Computed values

trigonal calcium zinc antimonide CaZn$_2$Sb$_2$ [P$\bar{3}$m1], at 6 GPa by SCAN (remark: doubtful) → average DOS within approximately ±0.2 eV of the Fermi level 0.032 states/eV per atom
monoclinic WGeSiO$_6$ [P2] by DFT-PBE → average nearest-neighbor distance at the 4-coordinate W site 1.880 angstrom
trigonal Hg$_2$Zn$_2$S$_3$Te [P3m1], +6.75% shear strain between [1-100] and [0001] by DFT-PBE → mean distance to the closest neighbouring atom 2.497 angstrom, shortest Zn–X distance (X in the first shell) 2.368 angstrom, d$_{max}$ from Zn to its first coordination shell 2.686 angstrom
La2TaSbO8 [Cm], -1% biaxial strain in the (010) plane by DFT-PBEsol → average volume per atom 13.3 Å^3/atom
hexagonal tungsten rhenium sulfide WReS$_4$ [P$\bar{6}$m2], at 6 GPa by vdW-DF-C09 → average DOS within approximately ±0.2 eV of the Fermi level 0.476 states/eV per atom
WSSe [R3m] by PBE0@PBE → calculated lowest direct band-gap energy E$_{dir}$ 2.946 eV [experimental value: WSSe (alloy, P63/mmc): optical gap = 1.77 eV (1 layer, micro-photoluminescence peak)]
tetragonal ordered Ge$_{0.5}$Si$_{2.5}$N$_4$ [I$\bar{4}$], +2% biaxial strain in the (110) plane by SevenNet-l3i5+D3(BJ) (machine-learned potential) → strain-induced change in total energy 12.43 meV/atom, mean in-plane normal stress in the tension-positive convention 9.811 GPa
monoclinic B$_3$N$_2$P [C2/m] by DFT (LDA) → average DOS within approximately ±0.4 eV of the Fermi level 0.058 states/eV per atom